Computed values

TiHfN in No. 31, -1.2% (010) biaxial strain by PBEsol => volume 13.4 Å³/atom
BiNaS2 in No. 123 by PBE => volume 23.3 Å³/atom
CrLi2Se2 in No. 115 by MACE-MPA-0 (machine-learned potential) => volume 22.0 Å³/atom
Pb2Ni21C6 in No. 225 by PBE => volume 10.1 Å³/atom
Mn3Ge in No. 194, +2.4% (10-10) biaxial strain by PET-OMat-S (machine-learned potential) => volume 12.2 Å³/atom
HfTiCN in No. 166, -2% strain applied along the [11-20] axis by PBEsol => volume 10.6 Å³/atom
Ge2Si4C in No. 8, -2% (010) biaxial strain by LDA => volume 16.6 Å³/atom
SnSb2S2Te2 in R3m, -2.4% biaxial strain in the (0001) plane by rev-vdW-DF2 => volume 27.4 Å³/atom
LaTiO2S in P4/mmm, at 8 GPa by PET-OMat-S (machine-learned potential) => volume 14.6 Å³/atom
In2ScYO6 in No. 164 by PBE => volume 13.8 Å³/atom
ZrTa in Cmmm by PET-OMat-S (machine-learned potential) => volume 20.2 Å³/atom
cubic SrSi2 by optB88-vdW => volume 23.7 Å³/atom; vs experiment: volume = 23.04 Å³/atom (diffraction)
Zr2CN in No. 59 by LDA => volume 12.0 Å³/atom
demicheleite-(Br) (BiSBr) in Pnma, +1.2% uniaxial strain along [010] by PET-OMat-S+D3(BJ) (machine-learned potential) => volume 26.9 Å³/atom; vs experiment: unstrained BiSBr (Pnma): volume = 26.00 Å³/atom (diffraction)
In5GaAlN7 in R3m, +1.2% biaxial strain in the (0001) plane by GFN1-xTB (tight binding) => volume 16.1 Å³/atom
GeSi2N4 in No. 11 by GFN1-xTB (tight binding) => volume 11.8 Å³/atom
Ba2ZrSnO6 in P4/mmm, at 8 GPa, started as Amm2 by PBEsol => volume 13.7 Å³/atom
cubic FeLaO3, at a pressure of 2 GPa by PET-OMat-S (machine-learned potential) => volume 12.2 Å³/atom; vs experiment: FeLaO3 (Pnma) at ambient pressure: volume = 12.11 Å³/atom (diffraction)
Sr2CaMoO6 in Fm-3m by SevenNet-0 (machine-learned potential) => volume 14.6 Å³/atom; vs experiment: Sr2CaMoO6 (P21/c): volume = 13.79 Å³/atom (diffraction)
B1 CaS by PBE+SOC => volume 23.4 Å³/atom; vs experiment: volume = 23.03 Å³/atom (diffraction)
WMo in Cmmm, -2.4% biaxial strain in the (001) plane by WC => volume 15.3 Å³/atom
WMoO6 in P21/m, +1% biaxial strain in the (001) plane by PBE => volume 14.6 Å³/atom
Sr2HfTiO6 in Amm2, -1% biaxial strain in the (001) plane by PBE => volume 13.3 Å³/atom
GaScY2N4 in No. 166 by PBE => volume 12.7 Å³/atom